GAM gives Cr$_5$Al$_2$CN$_2$ in R$\bar{3}$m (alternating spin-up and spin-down (11$\bar{2}$0) planes) a magnetization M of 0.00 μB per atom.

DFT-r2SCAN predicts that ordered SnS$_{0.5}$Se$_{0.125}$Te$_{0.375}$ in C2/m (-1% strain applied along the [001] axis) has a lattice constant a of 14.14 Å, a unit cell dimension b of 4.292 Å, a unit cell dimension c of 14.71 Å, a calculated density of 5.809 g/cm³, a mean distance to the closest neighbouring atom of 2.929 Å and a minimum distance from S to its nearest neighbors of 2.855 Å.

AM05 predicts that ordered Mg$_6$ZnIn$_{1.5}$Ga$_{0.5}$ in P$\bar{6}$ (+3% equibiaxial strain in (10$\bar{1}$0)) has an electronic DOS in a window of about ±0.4 eV centered on the Fermi energy of 0.405 states/eV per atom.

GFN1-xTB (tight binding) gives ordered Sn$_{0.5}$Si$_{0.375}$Ge$_{0.125}$ in P3m1 a cell volume per atom of 27.6 Å3/atom.

DD-r2SCANH gives C$_2$N$_4$O$_4$S$_3$ in C2/c (-1% equibiaxial strain in (001)) a calculated E$_g$ of 4.02 eV.

r2SCAN+SOC predicts that intermetallic Sc$_3$Ir$_2$Cd$_3$ in P$\bar{6}$2m has a cell volume per atom of 19.4 Å3/atom.

DFT-HSE06 gives Si$_2$CP$_4$ in Aea2 (shear strain of +1.8% between the [010] and [100] directions) a calculated E$_g$ of 0.51 eV.

r2SCAN+D3(BJ) predicts that chloroform in P6$_3$ (pressure: 8 GPa) has a m$_e$* of 0.98 m₀.

DFT-PBEsol predicts that Ga4NP2As in P3m1 (P3m1 order with 10% unlike pairs) has a cell volume per atom of 18.4 Å3/atom.

DFT-HSE06 gives the thallium bismuth oxide Tl$_2$BiO$_5$ in C2/c a calculated E$_g$ of 0.00 eV.

DFT (LDA) predicts that orthorhombic GeS in Pnma (+3.6% shear strain between [010] and [001]) has a median of the optical transition energies of 3.803 eV and a hole conductivity effective mass (directional harmonic mean) of 1.119 m₀. In experiments on unstrained GeS (orthorhombic layered, Pnma), the hole mass is 1.59 m_e (along b, 77 K, ARPES).

DFT-PBEsol predicts that intermetallic CoNi$_4$ in I4/m (shear strain of +4.5% between the [110] and [001] directions) has a magnetization M of 0.82 μB per atom.

DFT-PBEsol predicts that Ba2Ag3Se2P2 in I4/mmm has an electronic DOS in a window of about ±0.2 eV centered on the Fermi energy of 0.233 states/eV per atom.

DFT-r2SCAN predicts that ordered CdSe$_{0.75}$Te$_{0.25}$ in Cm (+1.2% equibiaxial strain in (100)) has a calculated minimum direct energy gap of 0.855 eV.

DFT-r2SCAN predicts that HfV2SiC4 in P3m1 (at 4 GPa) has a change in cell volume of -2.063 %.

DFT (LDA) predicts that intermetallic TaPd$_5$Zn$_4$ in P4/mmm has an electronic DOS in a window of about ±0.2 eV centered on the Fermi energy of 0.334 states/eV per atom.